Computed values

Crystal	Symmetry	System	Theory	Average volume per atom [Å^3/atom]	experiment
W2MoSi6	C2/m	-	PET-MAD-S 1.6 (machine-learned potential)	13.3	-
Au3Ag2Sn	C2/m, #12	-	DFT-LDA	17.6	-
B2 BePd	Pm-3m	-	r2SCAN meta-GGA	11.2	volume 11.13 Å³/atom (diffraction)
PtCu3Sn4	P2/m, #10	(010)-plane biaxial strain: -1%	PET-OMat-S (machine-learned potential)	19.6	-
B2 NiGa	Pm-3m	-2% biaxial strain in the (110) plane	SevenNet-0 (machine-learned potential)	12.2	unstrained NiGa (Pm-3m): volume 12.09 Å³/atom (diffraction)
Zn3SeTe2	Cmc2_1, #36	(001)-plane biaxial strain: +3%	Stillinger-Weber (force field)	27.4	-
Co3Mn	Pm-3m, #221	(001)-plane biaxial strain: -0.5%	MACE-MPA-0 (machine-learned potential)	11.2	-
simple cubic Sn	-	pressure: 0.5 GPa	r2SCAN meta-GGA	28.3	Sn (I41/amd) at ambient pressure: volume 27.05 Å³/atom (diffraction)